DFT results

Formula & Space group & Method & Result & measured \\
\hline
DyCoB₂ & Pnma, no. 62 & PBE & V/N 11.5 Å3/atom & - \\
CaIn₂Te₄ & I422, no. 97 & r2SCAN+rVV10 & net magnetization 0.00 Bohr magnetons per atom & - \\
HoRh₂H₂ & P6/mmm, no. 191 & r2SCAN & H s component of N(EF) 0.016 per eV per atom of any kind & - \\
TiVMn & Imma, no. 74 & r2SCAN & crystallographic density Dx 5.91 g/cm^3; cohesive energy 4.33 eV atom⁻¹; DOS at EF 0.412 per eV per atom & - \\
LiNiF₄ & C2, no. 5 & r2SCAN+U & site magnetic moment (max.) 1.74 Bohr magnetons; magnetization 0.00 T; energy by which FM order is favored over the best competing order -1 meV per magnetic atom & - \\
LiBaP₇ & Ama2, no. 40 & r2SCAN & crystallographic density Dx 2.66 g/cm^3; ΔE vs. competing phases 33 meV per atom; cohesive energy 3.56 eV atom⁻¹ & - \\
LiPdF3 & R3c & BEEF-vdW & site magnetic moment (max.) 1.25 Bohr magnetons; magnetization 0.00 T; energy by which FM order is favored over the best competing order -109 meV per magnetic atom & - \\
CaAu₂O₄ & I4₁/a, no. 88 & PBE & theoretical band gap 1.65 eV & - \\
NdCuGa₃ & I4mm, no. 107 & r2SCAN & V/N 18.4 Å3/atom & volume = 18.39 Å³/atom (293 K, diffraction) \\
TaI₄Br & Cc, no. 9 & HSE06 & theoretical direct band gap 2.22 eV & - \\
CrMoO₄ & Cmmm, no. 65 & r2SCAN+U fit to orders, Monte Carlo & Curie temperature from exchange parameters fitted to energies of magnetic configurations 209 K & - \\
CsNp₂Se₆ & C2/m, no. 12 & r2SCAN+rVV10 & V/N 30.9 Å3/atom & - \\